First-principles data

MGGAC gives CdI2-type SiS$_2$ in P$\bar{3}$m1 a calculated widest band gap in the vicinity of the Fermi level of 2.331 eV and a calculated E$_{gap}$ (HOMO-LUMO) of 2.331 eV.
DFT-HSE06 gives Au substituting for Ge in Ag2 Ge1 Si1 Te4 in Fmm2 (1/4 substitution) a calculated widest band gap in the vicinity of the Fermi level of 0.389 eV and a calculated E$_{gap}$ (HOMO-LUMO) of 0.000 eV.
HISS gives Pb substituting for Sn in SnGe5Si2 in Pmm2 (1 in 4) a calculated widest band gap in the vicinity of the Fermi level of 0.787 eV and a calculated E$_{gap}$ (HOMO-LUMO) of 0.787 eV.
DD-RSH-CAM gives a neutral Ga-on-Al antisite defect in Al1 As2 Ga3 Sb2 in C2 (32-atom host supercell) a calculated widest band gap in the vicinity of the Fermi level of 1.200 eV and a calculated E$_{gap}$ (HOMO-LUMO) of 1.200 eV.
DFT (LDA) gives ordered Ga$_{0.25}$Al$_{0.75}$P in Pmm2 a calculated widest band gap in the vicinity of the Fermi level of 1.467 eV and a calculated E$_{gap}$ (HOMO-LUMO) of 1.467 eV.
HSE06+D3(BJ) predicts that N substituting for Se (site 3 of 5) in ordered Hf$_{0.6}$Ti$_{0.4}$Se$_2$ in P$\bar{3}$m1 (1/30 substitution) has a calculated widest band gap in the vicinity of the Fermi level of 0.389 eV and a calculated E$_{gap}$ (HOMO-LUMO) of 0.000 eV.
HLE17 gives Bi1 Ca2 O6 Sb1 in R$\bar{3}$ a calculated widest band gap in the vicinity of the Fermi level of 2.969 eV and a calculated E$_{gap}$ (HOMO-LUMO) of 2.969 eV.
When Zr2N2S (P63/mmc) is measured, the optical gap is 2.9 eV (film, nanostructure, 99 nm, ellipsometry). DFT-HSE06 predicts that alpha-Zr$_2$N$_2$S has a calculated widest band gap in the vicinity of the Fermi level of 1.446 eV and a calculated E$_{gap}$ (HOMO-LUMO) of 1.446 eV.
DFT-HSE06 predicts that a neutral P-on-In antisite defect (next to 4 As) in Al5 As5 In2 P2 in Cm (42-atom host supercell) has a calculated widest band gap in the vicinity of the Fermi level of 0.839 eV and a calculated E$_{gap}$ (HOMO-LUMO) of 0.802 eV.
DFT-HSE06 gives a neutral As-on-Al antisite defect (site 2 of 2) in Al2 As5 Ga6 P3 in Pm (32-atom host supercell) a calculated widest band gap in the vicinity of the Fermi level of 0.336 eV and a calculated E$_{gap}$ (HOMO-LUMO) of 0.336 eV.
In the lab, undoped CsPbCO3F (P-6m2) shows a band gap of 4.15 eV. CAM-B3LYP gives Sn substituting for Pb in CsPbCO3F in P-6m2 (1 in 6) (remark: doubtful: the cell's symmetry or starting geometry may have kept it from a lower structure) a calculated widest band gap in the vicinity of the Fermi level of 7.644 eV and a calculated E$_{gap}$ (HOMO-LUMO) of 7.644 eV.
HSE03 predicts that Cd2 Mg2 Se1 Te3 in R3m has a calculated widest band gap in the vicinity of the Fermi level of 1.754 eV and a calculated E$_{gap}$ (HOMO-LUMO) of 1.754 eV.